First-principles data

In experiments on Si2CN4 (Aea2), a = 5.44, b = 13.58, c = 4.81 Å (powder, diffraction, on the paper's own axes). We ran PBEsol on Si2CN4 (Aea2) and found that its lattice constant a is 5.502 angstrom, its b is 13.98 angstrom, its c lattice constant is 4.866 angstrom, its ρ is 2.204 g cm⁻³, its avg. NN distance rNN is 1.496 angstrom and its shortest interatomic distance d_min is 1.210 angstrom.
We ran PBE on CuCoMnNi (P4mm) and found that its calculated band gap Eg is 0.00 eV.
When the (11-20) surface of TiSiC2 (R3m) (4.8 Å film) is calculated with PBE, the ionization potential is 3.85 eV.
When Bi₂MnAlO₆ (R3, rhombohedral) is calculated with AM05, the largest atomic spin magnetic moment is 3.564 μ_B.
We ran PBEsol on a (100)-oriented surface of scandium oxide (C2/m, monoclinic) (16.9 Å thick layer) and found that its EA is 2.80 eV.
We ran PBE+D3(BJ) on SnZnSe2 (R3m) and found that its orientationally averaged effective hole mass (harmonic average) is 0.366 mₑ.
We ran LDA on zirconium-site tantalum (Ta_{Zr}) in BaSrZr₂O₆ (I4̄2m, tetragonal) (1 out of 8) (remark: doubtful: it includes the strain energy of another functional's geometry) and found that its substitutional energy is 2.16 eV.
We ran TPSS on a (100)-oriented surface of Al₃As₂Sb (Imm2, orthorhombic) (10.3 Å thick layer) and found that its ionization potential is 5.21 eV.
We ran HSE06 on P substituting for Ge in SiGe (P3m1) (1 in 18) (remark: doubtful: the step to a band edge, which was taken from another method's bands, may not hold here) and found that its calculated electronic gap between occupied and empty levels is 0.067 eV.
When a neutral selenium antisite on the gallium site (Se_{Ga}) (next to 1 Al, 2 S and 1 Se) in a sheet of AlGa₅Se₃S₃ (vs. pure elements, 36 atoms/cell) is calculated with LDA (remark: doubtful: it includes the strain energy of another functional's geometry), the ΔEf is 2.10 eV.
When N substituting for O in YAuO2 (P63/mmc) (under -1.5% of biaxial strain in the (0001) plane, 1 in 16) is calculated with PBE, the substitutional energy is 4.58 eV.
When NbVC (P3m1) is calculated with TPSS, the atomic volume is 12.6 Å3/atom.